Simulation summary

GFN1-xTB (tight binding) predicts that α-Sn (Fd$\bar{3}$m) has a mean atomic volume of 34.4 Å³/atom. Experiment gives it a volume of 34.19 Å³/atom (diffraction).
LDA gives CoPd3Ni2 (C2/m) (-3% uniaxial strain along [001]) a mean atomic volume of 12.3 Å³/atom.
GGA-PBE gives CdMg$_2$Sb$_2$ (P$\bar{3}$m1) a mean atomic volume of 27.6 Å³/atom.
rVV10 predicts that AlCu (R$\bar{3}$m) (under uniaxial strain of +1.2% in the [0001] direction) has a mean atomic volume of 13.9 Å³/atom. As measured, unstrained AlCu (C2/m) has a volume of 14.03 Å³/atom (diffraction).
RPBE predicts that Nb2Se5 (I4/mmm) has a mean atomic volume of 41.9 Å³/atom.
GFN1-xTB (tight binding) gives MoWSSe3 (P3m1) (+1.5% uniaxial strain along [0001]) (remark: doubtful: it relaxed to a cell whose proportions differ from the given one's by over 8%) a mean atomic volume of 19.0 Å³/atom.
MACE-MPA-0 (machine-learned potential) gives TaTiRu$_2$ (P4/mmm) (+3% isotropic strain within the (100) plane) a mean atomic volume of 15.7 Å³/atom.
GGA-PBEsol predicts that marcasite-type CuSe$_2$ has a mean atomic volume of 18.9 Å³/atom. Experiment gives CuSe2 (Pnnm) a volume of 19.43 Å³/atom (diffraction).
SevenNet-l3i5 (machine-learned potential) gives Mn$_2$PtZn (P4/mmm) a mean atomic volume of 14.4 Å³/atom.
revPBE gives c-In$_2$O$_3$ a mean atomic volume of 14.1 Å³/atom. In experiments on it, the volume is 12.94 Å³/atom (diffraction).
PBE+D3(BJ) predicts that BiVC$_2$ (P6$_3$mc) has a mean atomic volume of 16.6 Å³/atom.
GGA-PBE predicts that In$_2$GaAl$_5$N$_8$ (P3m1) (+0.8% isotropic strain within the (0001) plane) has a mean atomic volume of 12.2 Å³/atom.
PET-OMat-S (machine-learned potential) gives RuNi$_3$Si$_2$ (P$\bar{3}$m1) a mean atomic volume of 11.5 Å³/atom.
MACE-MPA-0 (machine-learned potential) predicts that ordered In$_{0.8}$Al$_{0.2}$P (Imm2) has a mean atomic volume of 25.4 Å³/atom.
BLYP gives β-Hf (pressure: 2 GPa) a mean atomic volume of 22.3 Å³/atom. Measurements on Hf (P63/mmc) at ambient pressure find a volume of 22.35 Å³/atom (diffraction).
GGA-PBE gives wurtzite AlN (P63mc) (-1.5% uniaxial strain along [11-20]) a mean atomic volume of 10.5 Å³/atom. In the lab, unstrained AlN (P63mc) shows a volume of 10.43 Å³/atom (diffraction).
PBEsol+D3 gives Al2GaAs3 (I-4m2) a mean atomic volume of 22.9 Å³/atom.
MACE-MPA-0 (machine-learned potential) gives SnZn$_4$O$_5$ (R3m) a mean atomic volume of 13.5 Å³/atom.
PET-OMat-S (machine-learned potential) gives InGa3AlP5 (R3m) a mean atomic volume of 21.9 Å³/atom.
GGA-PBE predicts that LiGdOS (P4/nmm) (-0.5% isotropic strain within the (001) plane) has a mean atomic volume of 16.1 Å³/atom.
GGA-PBEsol predicts that Sr2CuSbO6 (Fm-3m) has a mean atomic volume of 12.2 Å³/atom.
GGA-PBEsol predicts that ordered Ge$_{0.375}$Si$_{0.625}$ (Amm2) (-1% isotropic strain within the (100) plane) has a mean atomic volume of 20.6 Å³/atom.
GGA-PBE predicts that CaPt2Al9 (P6/mmm) (-1% biaxial strain in the (0001) plane) has a mean atomic volume of 18.9 Å³/atom.
LDA gives dhcp Al (pressure: 1.5 GPa) a mean atomic volume of 15.7 Å³/atom. Experiment gives Al (Fm-3m) at ambient pressure a volume of 16.60 Å³/atom (diffraction).